Computed values

[r2SCAN] tetragonal Zn2TiO4 (dizinc titanate) (space group #91), (001) surface plane: surface energy = 1.07 J/m^2
[HSE06] Na4Li2Lu4O9 (space group P21/m): computed minimum direct band gap = 4.63 eV, crystal density = 6.33 g/cm3
[r2SCAN] cubic BaCa3O12Sc2Ta2 (space group #201), (310) surface plane: surface energy = 1.53 J/m^2
[r2SCAN+rVV10] Ra4Ba4PtHf7O24 (space group P-43m): compression modulus = 175 GPa
[r2SCAN+rVV10] In3AlGeSiAs4 (space group Pmn21): crystal density = 5.04 g/cm3, decomposition energy ΔE_d (compound minus competing phases) = 29 meV atom⁻¹, E_coh per atom = 3.59 eV atom⁻¹
[HSE06] tetragonal Cu3NaSe4Ti (space group #113): computed minimum direct band gap = 2.56 eV, crystal density = 4.67 g/cm3, decomposition energy ΔE_d (compound minus competing phases) = 30 meV atom⁻¹
[r2SCAN] cubic CsGe2I6 (space group #225): mean atomic volume = 43.7 Å^3/atom
[HSE06] trigonal Ge2Mg3Te6 (space group #163), temperature: 300: component of the lattice thermal conductivity tensor along c at 300 K (DFT-HSE06, BTE) = 0.78 W m⁻¹ K⁻¹
[ensemble Monte Carlo (on r2SCAN's valleys corrected by HSE06)] Mg2SiSe4 (space group I-4), bands: hse06, direction: fastest, kelvin: 300, field: 100, length: 50: electron v_d,max = 1.17 10⁷ cm/s, applied field needed to bring electrons to 90% of their highest drift velocity = 49 kV/cm, electron peak-velocity field = 77 kV/cm, drop in electron drift velocity from its peak to its value at twice the peak field = 22 %, electron drift velocity at 100 kV/cm = 1.12 10⁷ cm/s, ensemble-averaged electron energy at a field strength of 100 kV/cm = 0.168 eV
[r2SCAN] fluorite-type strontium dibromide: computed electronic band gap = 4.84 eV
[r2SCAN] CdIn3Sn2 (space group P4/mmm): net magnetic moment μ = 0.00 μB per atom
[r2SCANh] tetragonal Al2GeTe (space group #122): net magnetic moment μ = 0.00 μB per atom
[perturbation theory (r2SCAN)] cubic PtSiTi (space group #216), temperature: 900, bands: hse06, carriers: holes, doping: 19: electronic contribution to the dielectric constant as entered in AMSET = 16.3
[r2SCAN] kappa-Ga2O3 (space group Pna21): crystal density = 6.13 g/cm3, decomposition energy ΔE_d (compound minus competing phases) = 16 meV atom⁻¹, E_coh per atom = 4.91 eV atom⁻¹ [experiment: Ga2O3 (alpha, R-3c): density = 6.44 g/cm³; Ga2O3 (β, monoclinic, C2/m): cohesive energy = 4.9031 eV per atom (0 K)]
[r2SCAN+rVV10] monoclinic GePbSn2Te4 (space group #8), (101) surface plane: surface energy = 0.37 J/m^2
[r2SCAN+rVV10] monoclinic Cs2GaInTe4 (space group #15): formation energy = -0.91 eV atom⁻¹
[r2SCAN with independent particles and G0W0's gap] trigonal Mg3P2 (trimagnesium diphosphide) (space group #164): variation of the optical absorption onset with polarisation = 0.50 eV, independent-particle electronic dielectric constant = 7.62, photovoltaic efficiency limit for an absorber thickness of 500 nm = 2.2 %, α(589 nm) = 0.00 per μm
[optB86b-vdW] Bi2Te3-type diindium tritelluride: mean atomic volume = 30.6 Å^3/atom [experiment: In2Te3 (F-43m): volume = 35.18 Å³/atom (diffraction)]
[r2SCAN] Cs6PtBi2 (space group R-3m), (0001) surface: WF = 1.69 eV
[r2SCAN] monoclinic As2Si5 (space group #12), temperature: 300: r2SCAN-BTE phonon thermal conductivity at 300 K, maximised over all directions = 56.02 W m⁻¹ K⁻¹, mean κ_lat at 300 K with no phonon–isotope scattering (r2SCAN phonon BTE) = 32.57 W m⁻¹ K⁻¹, proportion of heat-carrying phonon scattering due to four-phonon interactions in an r2SCAN BTE calculation at 300 K = 6.0 %, Λ_50 at 300 K (phonon BTE, r2SCAN) = 248.8 nm, lattice thermal conductivity κ_a at 300 K from r2SCAN BTE calculations = 22.38 W m⁻¹ K⁻¹, component of the lattice thermal conductivity tensor along b at 300 K (DFT-r2SCAN, BTE) = 56.02 W m⁻¹ K⁻¹
[r2SCAN] rhombohedral MoRe2Ti (space group #160): modulus of elasticity in shear = 141 GPa, Young's modulus (Y) = 364 GPa
[HSE06, intrinsic part, bands filled at 300 K] trigonal Al2O4Pt5 (space group #164): HSE06 SHC = 425 ħ/e S/cm, SHC for spin along the spin-current direction (HSE06) = 467 ħ/e S/cm
[r2SCAN] MnP-type nickel monogermanide, (001) surface plane, non-spin-polarized: surface energy = 1.46 J/m^2
[r2SCAN] orthorhombic Al8Ni6SiTb2Zn (space group #65): formation energy = -0.62 eV atom⁻¹